* Na2FI (R-3m): HSE06@PBE calculated E_g^dir 2.684 eV
* Mg2SrN2 (P4mm), ε = -1.5% along [100], all other strain components zero: GW (G0W0@PBE) calculated E_g^dir 2.182 eV
* WTeO6 (P4/mmm): r2SCAN meta-GGA calculated E_g^dir 1.368 eV
* Sc2InAlGaN5 (Cm), +3% biaxial strain in the (001) plane, other dimensions held: DFT-LDA calculated E_g^dir 1.636 eV
* GeSb2S2Te2 (Cm): HSE06 hybrid DFT calculated E_g^dir 0.264 eV
* SnSi4Ge5 (I-4), +0.5% uniaxial strain along [001]: HSE06@PBE calculated E_g^dir 1.716 eV
* LaB2O4Cl (P-1), at 12 GPa: HSE06@PBE calculated E_g^dir 7.601 eV
* titanium(IV) oxide (P6_222): DFT-LDA calculated E_g^dir 3.473 eV; vs experiment: TiO2 (anatase, I41/amd): smallest direct gap 3.5 eV
* HgMg3STe3 (Pmm2), ε = +1% along [100], all other strain components zero: LAK calculated E_g^dir 1.726 eV
* zinc monosulfide (P6_3mc): vdW-DF-C09 calculated E_g^dir 2.395 eV; vs experiment: ZnS (cubic, F-43m): band gap 3.68 eV (298 K)
* wurtzite aluminium nitride (P6_3mc), -1.5% uniaxial strain parallel to [11-20]: GW (G0W0@PBE) calculated E_g^dir 5.753 eV; vs experiment: unstrained AlN (adamantine, P63mc): band gap 6.2 eV (300 K)
* SnSi5 (Imm2), under 1.5 GPa pressure: GW (G0W0@PBE) calculated E_g^dir 1.044 eV
* magnesium metagermanate (P4mm): GW (G0W0@LDA) calculated E_g^dir 4.508 eV; vs experiment: MgGeO3 (Pbca): optical gap 5.68 eV (polycrystal, 295 K, diffuse reflectance)
* SnGe2SiO8 (P2/m), +0.5% biaxial strain in the (001) plane: RPBE calculated E_g^dir 1.776 eV
* Cu4Cl3Br (P3m1), +2.4% uniaxial strain along [1-100], other dimensions held: GFN1-xTB (tight binding) calculated E_g^dir 1.788 eV
* cubic perovskite rubidium lead trichloride, under 2 GPa pressure: HSE06@PBE calculated E_g^dir 2.239 eV
* ordered W0.25Mo0.75O3 (Pm): HSE06@PBE calculated E_g^dir 3.860 eV
* scandium(III) phosphate (I-4), +0.8% (001) biaxial strain: r2SCAN meta-GGA calculated E_g^dir 5.734 eV
* stannous selenide, 2D form: HSE06 hybrid DFT calculated E_g^dir 1.732 eV
* Pt2CsS3 (R-3m): DFT (PBEsol) calculated E_g^dir 1.276 eV
* LiC (Immm), -0.75% (100) biaxial strain: GW (G0W0@PBEsol) calculated E_g^dir 5.559 eV
* tin difluoride (Fm-3m): HSE06@PBE calculated E_g^dir 4.604 eV
* gallium sesquioxide (R-3), at the lattice parameters of Al2O3: PBE0@PBE calculated E_g^dir 6.410 eV; vs experiment: unstrained Ga2O3 (β, C2/m): smallest direct gap 4.9 eV (ARPES)
* PbGeO2, 2D form: HSE06 hybrid DFT calculated E_g^dir 3.698 eV
* YLuAl2O6 (P-3m1): DFT (PBE) calculated E_g^dir 3.929 eV
* PbSiS4 (I-4): DFT (PBEsol) calculated E_g^dir 0.994 eV
* NaLi3H4 (Pmmm), +1.5% biaxial strain in the (100) plane: GW (G0W0@PBE) calculated E_g^dir 5.455 eV
* lanthanum oxyselenide (P-3m1): HSE03 calculated E_g^dir 3.485 eV
* HgCd2Mg2Se5 (P3m1): DFT (PBE) calculated E_g^dir 0.285 eV
* Zr3SrPb2O9 (P4/mmm), at the lattice parameters of Ba2SrZr3O9: HSE06 hybrid DFT calculated E_g^dir 3.936 eV
* Ti2BaSrO6 (P4/mmm), -2% (001) biaxial strain: PBE0 calculated E_g^dir 4.280 eV; vs experiment: Ti2BaSrO6 (alloy, Pm-3m): smallest direct gap 3.96 eV (film, optical transmittance)
* ZnMgSi2N4 (Pc), under 20 GPa pressure: HSE06@PBE calculated E_g^dir 6.334 eV